compound  space group  experiment  method  remark  result
YPd2Ge2  I4/mmm  -  PBEsol  -  mean atomic volume 17.8 Å³/atom
K3AgCl4  Cmmm  -  r²SCAN  without LO-TO splitting  ω$_{max}$(Γ) 197 cm-1
tetragonal Ba$_2$OTe  P4/nmm  -  MACE-MPA-0 (machine-learned potential)  -  min. optical phonon freq. at Γ (imag. as negative) 37.18 cm-1
T2-MgAl$_2$C$_2$  P-3m1  a = 3.368 Å  r²SCAN  -  length of lattice vector a 3.369 Å; c-axis length 5.773 Å; ρ 2.993 g/cm³; nearest-neighbor distance averaged over all atoms 2.099 Å
rhombohedral In$_2$B$_5$P$_3$As$_4$  R3m  -  PBEsol  -  E$_{form}$ 0.02 eV per atom
tetragonal K$_2$MoCl$_4$Br$_2$  I4/mmm  -  PET-OMat-S (machine-learned potential)  without LO-TO splitting  ω$_{max}$(Γ) 309 cm-1
rhombohedral LZC  R-3  -  r2SCAN+D3(BJ)  -  mean atomic volume 22.4 Å³/atom
SrHg  Pm-3m  -  HSE06  -  DOS within ~0.4 eV of E$_F$ 0.585 states/eV per atom
rhombohedral RbSr$_2$O$_6$I  R-3  -  r2SCAN+D4  -  average electron effective mass 0.56 mₑ
monoclinic Zr$_2$VTiSi$_4$  Pm  -  PBEsol  -  E$_{form}$ -0.78 eV per atom
orthorhombic CaAuSb  Amm2  CaAuSb (P63/mmc): volume 23.85 Å³/atom (diffraction)  r2SCAN+SOC  -  mean atomic volume 26.1 Å³/atom
rhombohedral In$_4$AlP$_5$  R3m  -  r²SCAN  -  mean atomic volume 24.7 Å³/atom